DFT results

| Compound | Symmetry | Case | Theory | Remark | Result | expt. |
|---|---|---|---|---|---|---|
| GdTeI | Pmmn | - | r2SCAN+rVV10 | - | cell volume per atom 39 A^3/atom | - |
| trigonal Al2Mg2S5 | P-3m1 | - | GW (G₀W₀@r2SCAN) | - | calculated band gap 3.8 eV | - |
| filled skutterudite Os4BaSb12 | - | non-spin-polarized | r2SCAN | - | cell volume per atom 24 A^3/atom | - |
| cubic ReMoV2 | Fm-3m | - | r2SCAN | - | mass density 11.38 g cm⁻³; energy above the lowest-energy combination of other phases -12 meV per atom; energy of cohesion 5.95 eV/atom; density of states at the Fermi energy 0.46 per eV per atom | - |
| Fe3Ga2Si2 | I4/mmm | - | r2SCAN | - | mass density 7.28 g cm⁻³; energy above the lowest-energy combination of other phases 159 meV per atom; energy of cohesion 4.19 eV/atom; density of states at the Fermi energy 0.40 per eV per atom | - |
| tetragonal ordered ZnSe0.2S0.8 | I-4m2 | - | r2SCAN | - | electron effective mass m* 0.19 m0 | - |
| YTiNi | P4/nmm | - | r2SCAN | - | shear modulus 34 GPa; modulus of elasticity 91 GPa | - |
| trigonal ZrW2O8 (zirconium tungstate) | P-3m1 | - | HSE06 | - | calculated band gap 5.0 eV | ZrW2O8 (P213): band gap = 4.0 eV |
| hexagonal Al9Co2Na (11-20) surface | P6/mmm | non-spin-polarized | r2SCAN | - | specific surface energy 1.4 J m⁻² | - |
| orthorhombic Au2SiO3 | P2_12_12_1 | - | r2SCAN | - | cell volume per atom 14 A^3/atom | - |
| Co2N | Pnnm | dilute P solute | r2SCAN | - | ΔH_sol(P) 0.07 eV; P solution enthalpy at saturation 1.44 eV; misfit volume of P 9.7 Å^3 | - |
| beta-tungsten monoboride (111) surface | - | sites: 1 | RPA, on RPBE's structures | - | RPA adsorption energy of C 1.68 eV; RPA adsorption energy of O -0.82 eV; ΔΔE_ads(C − O) at the RPA level 2.49 eV | - |
| monoclinic ZnAg2SiTeS3 | Cm | - | r2SCAN | - | net spin moment 0.0 μ_B/atom | - |
| hexagonal GaMgNd (11-21) surface | P-62m | - | r2SCAN | - | specific surface energy 1.1 J m⁻² | - |
| monoclinic Tb2CaSe4 | P2/m | - | r2SCAN+rVV10 | 4f moments left out | net spin moment 0.0 μ_B/atom | - |
| orthorhombic ScZnTlS3 | Cmcm | - | r2SCAN+rVV10 | - | B0 42 GPa | - |
| triclinic Mn7Cu8YO16 | P-1 | - | r2SCAN+U | - | shear modulus 43 GPa; modulus of elasticity 115 GPa | - |
| HfRhSi | Pnma | - | PBEsol | - | formation energy -1.1 eV/atom | - |
| rhombohedral TiSc7Au8S16 | R-3m | - | r2SCANh | - | mass density 5.65 g cm⁻³; energy above the lowest-energy combination of other phases 28 meV per atom | - |
| tetragonal Zn4CuPd3 | P4/mmm | - | r2SCAN | - | B0 153 GPa | - |
| cubic BiPd6Tm (110) surface | Fm-3m | - | r2SCAN | - | specific surface energy 1.4 J m⁻² | - |
| FeB-type HfSi | Pnma | (211) surface, slab: large | RPBE | - | Ead of H using RPBE -0.84 eV | - |
| trigonal Ba3CaNb2O9 (barium calcium niobate) | P-3m1 | (01-12) face | r2SCAN | - | ionisation energy 5.5 eV | - |
| Al16Sn7VO32 | Cm | - | r2SCAN | - | mass density 3.91 g cm⁻³; energy above the lowest-energy combination of other phases 115 meV per atom; energy of cohesion 5.83 eV/atom | - |
| monoclinic Mo2ScO6 | P2_1/c | - | r2SCAN+rVV10 | - | cell volume per atom 11 A^3/atom | - |
| ZrSi2O6 | C2/c | interstitial Ni | r2SCAN, against HSE06's band edges | - | donor depth below Ec 2.10 eV; acceptor charge transition level referenced to the VBM 6.21 eV; ionisation energy of the defect's deepest level with respect to the closer band edge 3.28 eV | - |
| orthorhombic Ga3Pt8La3 | Pnnm | - | r2SCAN+rVV10 | - | mass density 13.64 g cm⁻³; energy above the lowest-energy combination of other phases 30 meV per atom; energy of cohesion 6.07 eV/atom; density of states at the Fermi energy 0.35 per eV per atom | - |
| rhombohedral Sr2PH | R-3m | - | HSE06 | - | calculated band gap 2.0 eV | - |
| tetragonal Be3Ni (110) surface | I4/mmm | - | r2SCAN | on (110), O next to Be, H to Ni | Ea(H2O* dissociation, r2SCAN) 0.52 eV; r2SCAN transition-state energy for H2O dissociation -0.22 eV | - |
| InRe4C14O14I3 | P-1 | - | r2SCAN+rVV10 | - | net spin moment 0.0 μ_B/atom | - |
| orthorhombic Cu2Y7Te2 | Imm2 | - | HSE06 | - | mass density 5.54 g cm⁻³; energy above the lowest-energy combination of other phases -3 meV per atom | - |
| trigonal Bi2Mg2Ba | P-3m1 | - | r2SCAN | - | mass density 5.86 g cm⁻³; energy above the lowest-energy combination of other phases -101 meV per atom; energy of cohesion 2.80 eV/atom | density = 5.95 g/cm³ (Al2CaSi2 type, X-ray density) |